Within r²SCAN, Ba2Au2In [C2/c] is found to have an avg. Bader charge (Ba) of 1.21 e, an avg. Bader charge (Au) of -1.05 e and an avg. Bader charge (In) of -0.32 e.
the mercury tin selenide Hg₂SnSe₄ [I4̄] was studied in r2SCAN with spin–orbit coupling, where its valence-band spin-orbit splitting ΔSO equals 0.29 eV, its energy separation of the spin-split valence bands equals 0.00 meV, its spin-splitting coefficient αVB equals 0.05 eV Å and its conduction band spin-splitting energy equals 0.00 meV.
Within r²SCAN, intermetallic NbIr₄Al₃ [P4/mmm] is found to have a mean Nb Bader volume of 12.9 Å³, a mean Ir Bader volume of 21.7 Å³ and a mean Al Bader volume of 4.1 Å³.
Within r²SCAN, intermetallic Ta₂NbRh₃ [Pmma] is found to have a Ta 5d PDOS at EF (states/eV/Ta atom) of 0.94, a Nb 4d PDOS at EF (states/eV/Nb atom) of 1.03 and a Rh 4d PDOS at EF (states/eV/Rh atom) of 0.39.
Ni₂CuSbO₆ [R3] was studied in r2SCAN+U shifted to the HSE06 gap, where its zero-frequency electronic refractive index equals 2.79, its high-frequency dielectric constant equals 7.78, its optical constant n at 589 nm equals 2.19, its zero-frequency electronic birefringence Δn(0) equals 0.069, its Δn at 589 nm equals 0.050 and its direct optical absorption onset E_onset at 1 μm⁻¹ equals 1.64 eV.
Within r2SCAN+U, the calcium niobium molybdenum oxide Ca₂NbMoO₆ [P2₁/c] is found to have a Pugh ratio (K/G) of 1.98, a longitudinal sound velocity vL of 7.64 km/s, a transverse wave speed cT of 4.20 km/s, a vm of 4.68 km/s, a Debye temperature of 604 K and a minimum lattice thermal conductivity of 1.7 W/m·K.
Within r²SCAN, MgPt [P4/mmm] is found to have an elastic stiffness C11 of 244 GPa, an elastic stiffness C12 of 70.0 GPa, an elastic stiffness C13 of 113 GPa, an elastic stiffness C33 of 168 GPa, an elastic stiffness C44 of 86.4 GPa and an elastic stiffness C66 of 63.9 GPa.
intermetallic SmZn₁₂ [I4/mmm] was studied in r²SCAN, where its average volume per atom equals 15.2 Å3/atom. Measurements on it find a volume of 15.98 Å³/atom (diffraction).